| Formula | Space group | Case | Functional | Calculated band gap [eV] | lab value |
|---|---|---|---|---|---|
| K2PbGeBr6 | R3 | - | DD-RSH-CAM | 3.8 | - |
| tetragonal LaVO4 | I41/amd | at 4.5 GPa | GGA-PBEsol | 3.0 | LaVO4 (P21/c): optical gap = 3.4 eV (roughly, from a Tauc plot that assumes an indirect gap, at room temperature, by diffuse reflectance, on a polycrystal) |